{"formula": "RaGaH5", "sg": "P2_1", "xc": "DFT-r2SCAN", "hole mass (along b) [m_e]": 1.1, "hole mass (at 16° from the normal to the bc plane) [m_e]": 1.5, "hole mass (at 16° from c) [m_e]": 7.3}
{"formula": "Na2AgMgF6", "sg": "P21/c", "xc": "DFT-r2SCAN", "electrons per atom (filled shells, Ag 4d)": 9.3, "band centre from the valence band top (filled shells, Ag 4d) [eV]": -2.23, "electrons per atom (filled shells, F 2p)": 5.8, "band centre from the valence band top (filled shells, F 2p) [eV]": -2.55}
{"formula": "YMg4Zn2", "sg": "P4_2/mnm", "xc": "DFT-r2SCAN", "states at the Fermi level [per eV per atom]": 0.42}
{"formula": "FrNpBr6", "sg": "R-3m", "xc": "r2SCAN+U", "net magnetic moment [μB per atom]": 0.0}
{"formula": "SrFeP", "sg": "P4/nmm", "xc": "r2SCAN+rVV10", "remark": "metallic, and in good metals electrons carry most of the heat", "bulk over shear modulus": 1.43, "longitudinal sound speed [km/s]": 4.21, "transverse sound speed [km/s]": 2.54, "mean sound speed [km/s]": 2.80, "Debye temperature [K]": 295, "minimum lattice thermal conductivity [W/(m K)]": 0.65}
{"formula": "Li3FeAl2O6", "sg": "C2/m", "xc": "r2SCAN+U shifted to the HSE06 gap", "onset of direct absorption at 1 per μm [eV]": 3.97, "calculated onset above band gap [eV]": 0.18, "onset of direct absorption at 10 per μm [eV]": 4.80, "direct absorption at 589 nm [per μm]": 0.00, "efficiency of an ideal solar cell 0.5 μm thick by direct absorption [%]": 0.1}
{"formula": "Mn3B7O13Cl", "sg": "F-43c", "xc": "r2SCAN+U", "energy above hull [meV/atom]": 14, "density [g/cm³]": 3.50, "measured": "Mn3B7O13Cl (chambersite, orthorhombic, Pca21): density = 3.49 g/cm³"}
{"formula": "NH4In(C2O4)2·2H2O", "sg": "P6_222", "xc": "r2SCAN+rVV10", "bulk modulus [GPa]": 45}
{"formula": "C15H19ClN2OS", "sg": "P-1", "xc": "r2SCAN+rVV10", "volume [Å³ per atom]": 10}
{"formula": "LaIrH6", "sg": "R-3m", "xc": "r2SCAN shifted to the HSE06 gap", "refractive index at long wavelengths": 2.50, "electronic permittivity": 6.27, "refractive index at 589 nm": 2.66, "birefringence at long wavelengths": 0.257, "birefringence at 589 nm": 0.317, "Abbe number": 12}
{"formula": "Ti4In2ON", "sg": "P-3m1", "xc": "DFT-r2SCAN", "nearest neighbours (Ti–N) [Å]": 2.09, "nearest neighbours (Ti–O) [Å]": 2.13, "nearest neighbours (Ti–In) [Å]": 2.94}
{"formula": "Dy5Ir4Si10", "sg": "P4/mbm", "xc": "DFT-r2SCAN", "states at the Fermi level [per eV per atom]": 0.35}
{"formula": "K2Cu5Te5", "sg": "Cmcm", "xc": "r2SCAN+rVV10", "elastic constant (C11) [GPa]": 75.5, "elastic constant (C12) [GPa]": 18.9, "elastic constant (C13) [GPa]": 14.8, "elastic constant (C22) [GPa]": 46.7, "elastic constant (C23) [GPa]": 17.4, "elastic constant (C33) [GPa]": 61.6}
{"formula": "Cu2HgGeTe2Se2", "sg": "C2", "xc": "r2SCAN+rVV10", "interband ε2 (3 eV)": 8.8, "interband ε2 (5 eV)": 8.7}
{"formula": "Mn3Rh4Al", "sg": "Pmmm", "xc": "DFT-r2SCAN", "log moment slope with log volume": 0.37, "hydrostatic bulk modulus [GPa]": 187}
{"formula": "C6H4FeN3O4S", "sg": "P-1", "xc": "r2SCAN+rVV10", "volume [Å³ per atom]": 12, "measured": "volume = 12.53 Å³/atom (200 K, diffraction)"}
{"formula": "SrCu4P3", "sg": "P4/mmm", "xc": "DFT-r2SCAN", "interband ε2 (3 eV)": 15, "interband ε2 (5 eV)": 8.7}
{"formula": "YHAt2", "sg": "P63/mmc", "xc": "r2SCAN+rVV10 shifted to the HSE06 gap", "refractive index at long wavelengths": 2.48, "electronic permittivity": 6.16, "refractive index at 589 nm": 2.64, "birefringence at long wavelengths": 0.001, "birefringence at 589 nm": 0.016, "Abbe number": 12}
{"formula": "Ba3Zn3Ga2", "sg": "Cmcm", "xc": "DFT-r2SCAN", "volume [Å³ per atom]": 29}
{"formula": "MoFeCo6", "sg": "P4/mmm", "xc": "DFT-r2SCAN", "mean Bader charge (Mo) [e]": 0.63, "mean Bader charge (Fe) [e]": 0.39, "mean Bader charge (Co) [e]": -0.17}
{"formula": "La2ScGaO6", "sg": "P21/c", "xc": "DFT-r2SCAN", "electron density of states mass [m_e]": 6.6, "effective density of conduction states at 300 K [per cm³]": 4.3e+20, "distance to the next conduction band [eV]": 0.00, "hole mass [m_e]": 1.6, "hole density of states mass [m_e]": 1.5, "effective density of valence states at 300 K [per cm³]": 4.6e+19}
{"formula": "Na3YbSi2O7", "sg": "P6_3/m", "xc": "DFT-r2SCAN", "net magnetic moment [μB per atom]": 0.0}
{"formula": "K3AuSn4", "sg": "Pmmn", "xc": "DFT-r2SCAN", "electrons per atom (filled shells, K 3p)": 6.0, "band centre from the valence band top (filled shells, K 3p) [eV]": -14.93, "electrons per atom (filled shells, Au 5d)": 9.7, "band centre from the valence band top (filled shells, Au 5d) [eV]": -4.09, "electrons per atom (filled shells, Sn 5s)": 1.6, "band centre from the valence band top (filled shells, Sn 5s) [eV]": -6.31}
{"formula": "BaCo2(PO4)2", "sg": "P-3", "xc": "DFT-HSE06", "calculated band gap [eV]": 5.1}
{"formula": "NdTeCl", "sg": "P4/nmm", "xc": "DFT-HSE06", "remark": "4f levels left out", "calculated least direct gap [eV]": 1.00, "calculated band gap with spin-orbit coupling [eV]": 0.69, "calculated least direct gap with spin-orbit coupling [eV]": 0.69}
{"formula": "K3Bi3US8", "sg": "R-3m", "xc": "r2SCAN+rVV10", "field gradient Vzz (K) [×10²¹ V/m²]": -1.50, "field gradient's asymmetry (K)": 0.21, "quadrupole coupling size (K) [MHz]": 2.19, "highest NQR line (K) [MHz]": 1.10, "field gradient Vzz (Bi) [×10²¹ V/m²]": 6.22, "field gradient's asymmetry (Bi)": 0.93}
{"formula": "Y4ZrCo5", "sg": "P4/mmm", "xc": "DFT-r2SCAN", "field gradient Vzz (Zr) [×10²¹ V/m²]": 7.33, "field gradient's asymmetry (Zr)": 0.00, "quadrupole coupling size (Zr) [MHz]": 31.2, "highest NQR line (Zr) [MHz]": 9.36}
{"formula": "Sr(NO3)2", "sg": "Fdd2", "xc": "DFT-r2SCAN", "electron mass (along a) [m_e]": 4.6, "electron mass (along c) [m_e]": 4.6, "electron mass (along b) [m_e]": 5.1}
{"formula": "SrBiFeTiO6", "sg": "R3", "xc": "r2SCAN+U", "mean electron effective mass [electron masses]": 7.60}
{"formula": "ZrFePd6", "sg": "P4/mmm", "xc": "DFT-r2SCAN", "nearest neighbours (Fe–Pd) [Å]": 2.74, "nearest neighbours (Pd–Pd) [Å]": 2.74, "nearest neighbours (Zr–Pd) [Å]": 2.79}
{"formula": "Rb2PdSe16", "sg": "P-4b2", "xc": "r2SCAN+rVV10", "electron mass (in the ab plane) [m_e]": 0.61, "electron mass (along c) [m_e]": 1.0}
{"formula": "Ca2PbGeCl8", "sg": "P2/m", "xc": "r2SCAN+SOC", "r2SCAN gap with the coupling [eV]": 3.18}